According to DFT-LDA, Ge5SSe3Te in #160 (ε_biax = -1% in the (0001) plane) (remark: doubtful: it relaxed to a cell whose proportions differ from the given one's by over 8%) has a cell volume per atom of 22 Å³ per atom.
At the PBE0 level, the indium aluminum phosphide In2Al3P5 in #119 shows a cell volume per atom of 22 Å³ per atom.
According to GGA-PBEsol, CaIrB in P-6m2 has a cell volume per atom of 16 Å³ per atom.
According to HSE, the Sr-Ca-Ga compound SrCa2Ga4 in #71 (ε_biax = +3.6% in the (001) plane) has a cell volume per atom of 28 Å³ per atom.
At the GGA-PBEsol level, B2 RuSc shows a cell volume per atom of 16 Å³ per atom. When it is measured, the volume is 16.43 Å³/atom (diffraction).
At the GFN1-xTB (tight binding) level, chalcopyrite GaInP2 shows a cell volume per atom of 24 Å³ per atom.
At the r²SCAN level, the Hf-Ta-V compound Hf3Ta5V4 in #107 shows a cell volume per atom of 18 Å³ per atom.
According to AM05, Ba2PdCu in Amm2 has a cell volume per atom of 30 Å³ per atom.
At the r2SCAN+D3(BJ) level, the rubidium cesium calcium hydride RbCsCaH4 in #107 shows a cell volume per atom of 22 Å³ per atom.
According to r²SCAN, InAgGeSe4 in #82 (ε_[001] = +0.5%, uniaxial) has a cell volume per atom of 27 Å³ per atom.
According to SCAN, SnSi5 in P3m1 (+3% biaxial strain in the (0001) plane) has a cell volume per atom of 23 Å³ per atom.
According to vdW-DF3-opt1, the cobalt platinum palladium silicide Co2PtPdSi2 in #99 has a cell volume per atom of 13 Å³ per atom.
At the MACE-MPA-0 (machine-learned potential) level, the Zr-Pt-Cu compound Zr4PtCu in #65 shows a cell volume per atom of 20 Å³ per atom.
According to HSE, Al4AsS3 in I4/mmm has a cell volume per atom of 17 Å³ per atom.
According to GGA-PBEsol, Cu2SrBa3O4Se2 in #107 has a cell volume per atom of 19 Å³ per atom.
According to r²SCAN, SnPbGe2Si8 in P1 has a cell volume per atom of 23 Å³ per atom.
At the r2SCAN+rVV10 level, chalcopyrite MgSiAs2 shows a cell volume per atom of 23 Å³ per atom.
At the GGA-PBEsol level, the Pd-Au-Ni-Sn compound PdAuNiSn2 in #156 shows a cell volume per atom of 18 Å³ per atom.
At the LAK level, the silver gold aluminum oxide AgAuAl2O4 in #187 ((1,1) superlattice) shows a cell volume per atom of 11 Å³ per atom.
At the HSE level, SbGaAlAs3 in #20 shows a cell volume per atom of 25 Å³ per atom.
According to GGA-PBEsol, the Ti-Ir-Ga compound TiIr2Ga in #225 has a cell volume per atom of 14 Å³ per atom.
According to r2SCANh, Cs3Au2Br in Immm has a cell volume per atom of 49 Å³ per atom.
According to GGA-PBEsol, the titanium tungsten nitride TiW2N3 in #155 has a cell volume per atom of 10 Å³ per atom.
According to HSE, SrPdZn in P-6m2 has a cell volume per atom of 25 Å³ per atom.